compound, space group, system, method, remark, result, experiment
Ti8AlSb2 (110) surface, C2/m, 11.8 Å thick, HISS, doubtful: it includes the strain energy of another functional's geometry, surface energy γ 2.0 J/m2, -
Ba2Mg4Sn3Ge, C222, "Au substituting for Mg (site 3 of 3), 1 in 12", r²SCAN, -, "near-Fermi-level density of states (DOS, window half-width ≈ 0.4 eV) 0.317 states/eV per atom", -
IrRhAl2, Fm-3m, "(110) surface, 8.4 Å film", GGA-PBEsol, -, surface energy γ 2.1 J/m2, -
CdTe, Pbca, -, GGA-PBEsol, -, atomic volume 36 Å³ per atom, CdTe (F-43m): volume = 34.01 Å³/atom (diffraction)
RhPdZnGa, -, "thin film exposing the (110) face, t ≈ 8 Å, outermost Ga atoms replaced with Al", r²SCAN, -, work function φ 4.9 eV, -
MnCoNi6, C2/m, "neutral interstitial hydrogen, relative to the pure elements, supercell of 32 atoms", HSE, doubtful: it includes the strain energy of another functional's geometry, E_f 0.3 eV, -
Ca5Ag, C2/m, -, PET-MAD-S 1.6 (machine-learned potential), -, B0 23 GPa, -
Ir (10-11) surface, R-3m, 11.7 Å thick, PET-OMat-S (machine-learned potential), -, surface energy γ 2.3 J/m2, -
PdCuIn4, P4/mmm, -, HSE, doubtful, Debye temperature derived from elastic moduli 240.4 K, -
Sc2Sb2Se3Te3, Cm, "nanosheet, 3 ML", LDA, doubtful, work function φ 4.3 eV, -
Co5Ga6 (001) surface, Immm, 18.0 Å thick, GGA-PBEsol, -, surface energy γ 1.6 J/m2, -
AgGaTe2, I-42d, "P substituting for Ga, 1 in 8", BLYP, -, energy of substitution 2.0 eV, -
TiTaAl (10-10) surface, P63/mmc, 3.9 Å thick, HSE12, doubtful: it includes the strain energy of another functional's geometry, surface energy γ 2.6 J/m2, -
MgAg3Zn3 (0001) surface, P63/m, 9.0 Å thick, optPBE-vdW, doubtful: it includes the strain energy of another functional's geometry, surface energy γ 0.8 J/m2, -
AgCu2, I4/mmm, "(101) surface, 10.6 Å film", r²SCAN, -, "near-Fermi-level density of states (DOS, window half-width ≈ 0.2 eV) 0.287 states/eV per atom", -
MgGeN2, I-42d, "(110) surface, 5.0 Å film", rMS-RPBEl, -, ionization energy 4.9 eV, -
graphite (C), P63/mmc, "chlorine at a substitutional site (site 1 of 2), 1 of 48 replaced", r²SCAN, doubtful: it includes the strain energy of another functional's geometry, energy of substitution 10.2 eV, -
Hf4AlP, I422, "(100) surface, 6.5 Å film", HISS, -, work function φ 3.0 eV, -
Cu2SnCl6, R3, "nanosheet, 4 ML", SevenNet-l3i5+D3(BJ) (machine-learned potential), -, energy of cleavage 0.2 J/m2, -
CdZn3Si2O8, Imm2, "tin substituting for silicon, 1 of 4 replaced", r²SCAN, -, calculated largest spacing between adjacent energy levels near the Fermi level 1.891 eV; calculated E_gap (HOMO-LUMO) 1.891 eV, -
MgNi2Al, Fm-3m, "neutral C interstitial, 32-atom cell", r²SCAN, -, maximum host-atom displacement 0.288 Å, -
HfRhCuAl, F-43m, "niobium substituting for hafnium, 1 of 8 replaced", r²SCAN, -, energy of substitution 0.9 eV, -
ZrTaMo2S8, Pmm2, "bismuth substituting for molybdenum (site 1 of 2), 1 of 4 replaced", rVV10, -, "near-Fermi-level density of states (DOS, window half-width ≈ 0.4 eV) 0.520 states/eV per atom", -
In4ClI3, Cmmm, "Zn substituting for In (next to 1 Cl and 5 I), 1 in 16", GGA-PBEsol, doubtful, net spin magnetisation per cell 0.333 Bohr magnetons; maximum atom-resolved spin moment 0.115 Bohr magnetons, -